* WSeTe (P63mc): rev-vdW-DF2 calculated lowest direct band-gap energy E_dir 1.309 eV
* TiHfAs₂Br₂ (Pm): HSEsol calculated lowest direct band-gap energy E_dir 1.669 eV
* GeSi3 (C2), (100) surface, 10.1 Å film, hydrogen-capped: DFT (r2SCAN) calculated lowest direct band-gap energy E_dir 0.583 eV
* wurtzite zinc selenide(101̄0) surface, d_slab = 10.5 Å: HSE06+D3(BJ) calculated lowest direct band-gap energy E_dir 2.698 eV [experiment: bulk ZnSe (wurtzite, P63mc): band gap = 2.83 eV]
* monoclinic GaTe (C2/m), sheet, 2 layers: PBE+D3 calculated lowest direct band-gap energy E_dir 1.281 eV [experiment: GaTe (C2/m): band gap = 1.67 eV (nanostructure, 4 layers, room-temperature photoluminescence peak)]
* ZrHfS₂Se₂ (Cm), nanosheet, 1L nanosheet: DFT-LDA calculated lowest direct band-gap energy E_dir 0.591 eV
* HfO2 (P42/nmc): DFT-LDA calculated lowest direct band-gap energy E_dir 4.628 eV [experiment: HfO2 (phase not stated): smallest direct gap = 5.9 eV]
* Ga4AlP2As3 (I-4m2): hybrid DFT (HSE06) calculated lowest direct band-gap energy E_dir 2.080 eV
* ZrSn3S8 (P2/m): HSE06@PBE calculated lowest direct band-gap energy E_dir 1.844 eV
* SnSSe (P3m1), nanosheet, 3L: HSE03 calculated lowest direct band-gap energy E_dir 1.695 eV
* GaIn₃N₃As(112̄0) surface (P3m1), d_slab = 7.1 Å: DFT (PBEsol) (remark: doubtful: the gap is so narrow that the bands may be crossed or inverted) calculated lowest direct band-gap energy E_dir 0.358 eV
* Zn₆K₂O₇(100) surface (P4₂/mnm), d_slab = 10.8 Å: PBE0@PBE calculated lowest direct band-gap energy E_dir 3.514 eV
* wurtzite boron phosphide(101̄0) surface, d_slab = 5.5 Å: AM05 calculated lowest direct band-gap energy E_dir 1.668 eV [experiment: BP (F-43m): smallest direct gap = 4.25 eV (film, photo- and electroreflectance)]
* gamma-lithium aluminate(001) surface, d_slab = 9.4 Å: DFT (PBEsol) calculated lowest direct band-gap energy E_dir 3.834 eV
* Al₂In₃P₂As₃(112̄0) surface (R3m), d_slab = 8.3 Å: hybrid DFT (HSE06) calculated lowest direct band-gap energy E_dir 2.118 eV
* Ga₂SeS (Cm), nanosheet, 2L: PBE+D3 calculated lowest direct band-gap energy E_dir 1.747 eV
* Ge₂BiSbTe₅(010) surface (Cm), d_slab = 6.1 Å: DFT-LDA calculated lowest direct band-gap energy E_dir 0.887 eV
* Sb2Te3 (Pnma), sheet, 1 layer: HSEsol calculated lowest direct band-gap energy E_dir 1.221 eV
* BiSbSeTe₂ (R3m), nanosheet, 3L: PBE+D3 calculated lowest direct band-gap energy E_dir 0.305 eV
* InAl2Sb3 (Imm2), (010) surface, 20.2 Å film: HSE06@PBE calculated lowest direct band-gap energy E_dir 1.608 eV
* silver carbonate(001) surface (P2₁/m), d_slab = 4.9 Å: DFT (r2SCAN) calculated lowest direct band-gap energy E_dir 2.208 eV
* Cd₂SeTe(100) surface (Pmn2₁), d_slab = 6.7 Å: PBE0@PBE calculated lowest direct band-gap energy E_dir 3.135 eV
* 3R-molybdenum disulfide (R3m), nanosheet, 2L: HSE06@PBE calculated lowest direct band-gap energy E_dir 2.352 eV
* Zn₂SO (P4/mmm): hybrid DFT (HSE06) calculated lowest direct band-gap energy E_dir 2.572 eV